First-principles data

compound  symmetry  system  theory  remark  result  lab value
AlIn3P3Sb  Cm, no. 8  -  DFT-HSE06  -  density 4.629 g/cm³; mean distance to the closest neighbouring atom 2.511 angstrom; unit-cell parameter a 13.92 angstrom; lattice parameter b 4.199 angstrom; c-axis length 7.303 angstrom; β (conventional cell) 99.87 degrees  -
CuPd3Mn2  P4/mmm, no. 123  -  WC  -  theoretical electronic band gap 0.0 eV  -
Cu3PtHg2  P-3m1, no. 164  -  DFT-HSE06  without LO-TO splitting  top zone-centre optical mode 169 cm⁻¹  -
BaLaZr2O5  P4/mmm  on the lattice of BaLaTi2O5  DFT-r2SCAN  -  mean distance to the closest neighbouring atom 2.170 angstrom; mean Zr-site bond distance (CN = 5) 2.018 angstrom  -
tantalum monosulfide (TaS)  P63/mmc, no. 194  -  BLYP  without LO-TO splitting  top zone-centre optical mode 339 cm⁻¹  -
SrBa4Te5  R-3m, no. 166  +3.6% uniaxial strain along [0001], other dimensions held  B3PW91  -  theoretical min. direct gap 3.250 eV  -
TlYSSe  P-6m2, no. 187  -  DFT-PBEsol  -  V/N 26 Å³/atom  -
barium metaplumbate (BaPbO3)  R3m, no. 160  -  DFT-PBEsol  -  V/N 16 Å³/atom  BaPbO3 (C2/m): volume = 15.47 Å³/atom (diffraction)
OsV2  P-3m1, no. 164  -  DFT-HSE06  -  elastic stiffness coefficient c33 470.2 GPa; elastic stiffness coefficient c44 172.9 GPa; Poisson's ratio (Voigt–Reuss–Hill average) 0.282; speed of sound (longitudinal, polycrystalline) 6.376 km/s; transverse elastic wave velocity in the polycrystal 3.512 km/s; Debye temperature Θ_D from the average sound velocity 493.5 K  -
AlAg2BO4  I-4, no. 82  -  SevenNet-0 (machine-learned potential)  -  V/N 11 Å³/atom  -
wolframite-type magnesium molybdate  -  -  DFT-PBEsol  -  electron effective mass m* 1.78 m_e  -
Sn2BaI6  R-3m, no. 166  -  DFT-HSE06  -  theoretical min. direct gap 2.561 eV  -
Zn2Ru  P4/mmm, no. 123  -  MACE-MPA-0 (machine-learned potential)  -  compression modulus 110 GPa  -
PbCsO6I  P312, no. 149  -  revPBE0  -  theoretical min. direct gap 3.929 eV  -
Cu2SrGeS3Se  P1, no. 1  -  DFT-PBEsol  -  density 4.568 g/cm³; mean distance to the closest neighbouring atom 2.336 angstrom; unit-cell parameter a 5.955 angstrom; lattice parameter b 6.016 angstrom; c-axis length 6.128 angstrom; mean interatomic distance between copper and its 5 nearest neighbouring atoms 2.521 angstrom  -
LiNaK2Te2  P-4m2, no. 115  -  DFT-r2SCAN  -  orientationally averaged electronic relative permittivity ε_r,∞ 3.968; directionally averaged long-wavelength refractive index 1.992; birefringence Δn (n_e − n_o) -0.033  -
Ba2Ag2SeTeH2  P4mm  -  DFT-HSE06  -  theoretical electronic band gap 2.4 eV  -
Sr2GeAl7  P-4m2, no. 115  -  mBEEF  -  V/N 22 Å³/atom  -
PdHfGeSi  Pmn21, no. 31  on the lattice of TiPdGeSi  PET-MAD-S 1.6 (machine-learned potential)  -  min. optical phonon freq. at Γ (imag. as negative) 85.39 cm⁻¹  -
MgHg4SSe4  R3m  -  PBEsol0  -  theoretical electronic band gap 0.8 eV  -
PbSnSSe  R3m  at 0.5 GPa  DFT-PBEsol  without LO-TO splitting  top zone-centre optical mode 227 cm⁻¹  -
tellurium (Te)  Pm-3m, no. 221  at 3 GPa  DFT-PBEsol  -  V/N 30 Å³/atom  Te (P3121) at ambient pressure: volume = 33.94 Å³/atom (diffraction)
CaLaAuGa  F-43m  -  HSEsol  -  elastic stiffness coefficient c44 34.80 GPa; Poisson's ratio (Voigt–Reuss–Hill average) 0.317; speed of sound (longitudinal, polycrystalline) 3.545 km/s; transverse elastic wave velocity in the polycrystal 1.835 km/s; Debye temperature Θ_D from the average sound velocity 209.1 K  -
InAl4P3Se3  Pmm2, no. 25  -  SCAN+rVV10  -  electron effective mass m* 0.37 m_e  -